Simulation summary

PBEsol predicts that AlGa<sub>2</sub>In<sub>3</sub>Sb<sub>6</sub> (space group P3m1) (P3m1 ordered phase, 12% dissimilar pairs) has a formation energy of -0.07 eV/atom.
PBEsol gives GaAlBi2 (space group R3m) (on the lattice of GaAlSb2) a mean distance to the nearest neighbour of 2.654 Å and a mean distance from the Bi site to its 4 nearest neighbours of 2.657 Å.
PBE+D3(BJ) predicts that ZnCl2 (space group R-3m) (at 1.5 GPa) has a lattice constant a of 3.522 Å, a lattice constant c of 16.86 Å, a density of 3.748 g/cm³, a mean distance to the nearest neighbour of 2.454 Å, a shortest distance from Zn to its first shell of neighbours of 2.454 Å and a longest distance from Zn to its first shell of neighbours of 2.454 Å. When ZnCl2 (tetragonal) at ambient pressure is measured, the density is 2.907 g/cm³.
CHGNet 0.3.0 (machine-learned potential) gives ordered Ga<sub>0.5</sub>Al<sub>0.5</sub>As (space group Cm) (under uniaxial strain of +0.75% in the [100] direction) a volume of 23.7 Å³/atom.
PBEsol gives ZrSiC<sub>2</sub> (space group P3m1) (+2% biaxial strain parallel to (0001)) a volume of 13.5 Å³/atom.
HSE06 predicts that a 2D sheet of ZnH<sub>2</sub>O<sub>2</sub> has a computed band gap of 3.79 eV.
PBE gives CuNi<sub>3</sub> (space group Cmmm) a density of 8.858 g/cm³, a mean distance to the nearest neighbour of 2.433 Å, a lattice constant a of 2.575 Å, a lattice constant b of 4.177 Å, a lattice constant c of 8.353 Å and a shortest distance from Ni to another atom of 2.426 Å.
optB88-vdW predicts that AlTlSSe (space group R3m) ((0001) biaxial strain, ε<sub>∥</sub> = +2.25%, ε<sub>⊥</sub> = 0) has an energy relative to the unstrained cell of 9.323 meV/atom and a mean in-plane stress, positive in tension of 2.723 GPa.
PBEsol predicts that a 2D sheet of Bi<sub>4</sub>Sb<sub>2</sub>Te<sub>9</sub> (biaxial strain ε<sub>∥</sub> = +1%) has a computed smallest direct gap of 1.041 eV.
PBE gives AlRbO<sub>2</sub> (space group Pna2<sub>1</sub>) a mean electron effective mass of 0.39 m_e.
r2SCAN gives beta-ZrSi a density of states within about 0.2 eV of the Fermi level of 0.269 states/eV per atom, a mean Fermi velocity of 5.143 10⁵ m/s, a shear modulus (Hill average) of 96.57 GPa, a Young's modulus (Hill average) of 238.3 GPa, an energy relative to the Pnma structure of 1.20 meV/atom and a Poisson's ratio (Hill average) of 0.234.
PBEsol predicts that CuAl (space group P6<sub>3</sub>/mmc) (same cell size and shape as SnCu) has a lowest optical phonon at the zone centre (negative if imaginary) of 107.9 cm⁻¹.
PBEsol predicts that TaZr<sub>2</sub> (space group P3m1) has a density of states within about 0.4 eV of the Fermi level of 1.478 states/eV per atom.
PBEsol gives AgLiP<sub>2</sub>S<sub>6</sub> (space group C2) (-1.5% biaxial strain parallel to (010)) a lattice constant a of 10.91 Å, a lattice constant b of 6.939 Å, a lattice constant c of 6.507 Å, a density of 3.076 g/cm³, a mean distance to the nearest neighbour of 2.144 Å and a shortest distance from Ag to its first shell of neighbours of 2.586 Å.
PBEsol predicts that CrTlTe<sub>2</sub> (space group P4/mmm) has a density of states within about 0.2 eV of the Fermi level of 0.467 states/eV per atom, a mean Fermi velocity of 6.509 10⁵ m/s, a spin polarisation near the Fermi level of 24.35 % and a largest spin moment on one atom of 3.921 μB.
PET-MAD-S 1.6 (machine-learned potential) gives GaAlNP (space group Pmm2) a formation energy of -0.62 eV/atom.
PET-MAD-S 1.6 (machine-learned potential) gives Al<sub>6</sub>Cu<sub>2</sub>Ru (space group Cmmm) a bulk modulus of 104 GPa.
r2SCAN gives CsCuBr3 (space group C2221) (-1% biaxial strain in the (010) plane) a computed band gap of 0.32 eV. As measured, unstrained CsCuBr3 (orthorhombic, face-sharing octahedral dimers, C2221) has a band gap of 1.8 eV (powder, 300 K, diffuse reflectance UV-Vis).
GW (G₀W₀@PBE) predicts that Al<sub>2</sub>GaPAs<sub>2</sub> (space group P3m1) (under an applied pressure of 2 GPa) has a computed band gap of 1.70 eV.
PBEsol predicts that Heusler Pd<sub>2</sub>MnGe (space group Fm-3m) (-1.5% biaxial strain parallel to (001)) has a volume of 14.3 Å³/atom.
PBEsol gives AlNbTiC (space group P-6m2) (-0.8% biaxial strain parallel to (0001)) a density of states within about 0.2 eV of the Fermi level of 0.336 states/eV per atom, an energy relative to the unstrained cell of 2.302 meV/atom and a mean in-plane stress, positive in tension of -3.030 GPa.
r2SCAN gives GaIn<sub>2</sub>Te<sub>2</sub>Se (space group Immm) (under uniaxial strain of +3% in the [010] direction) a lattice constant a of 4.192 Å, a lattice constant b of 6.291 Å, a lattice constant c of 12.53 Å, a density of 6.365 g/cm³, a mean distance to the nearest neighbour of 2.907 Å and a shortest distance from Ga to its first shell of neighbours of 2.932 Å.
r2SCAN predicts that ThRh2 (space group P63/mmc) (at 3 GPa) (remark: without LO-TO splitting) has a highest zone-center phonon frequency of 153 cm-1.
MACE-MPA-0 (machine-learned potential) gives NbZrO<sub>4</sub> (space group P4/mmm) a volume of 11.0 Å³/atom.